DFT results

With SevenNet-0 (machine-learned potential), we obtain for TaIr7 (Fm-3m) a volume per atom of 14.9 A^3/atom.
In experiments on ZrS (P4/nmm), the volume is 19.88 Å³/atom (diffraction). With r2SCAN, we obtain for ZrS (P4/nmm) a volume per atom of 18.0 A^3/atom.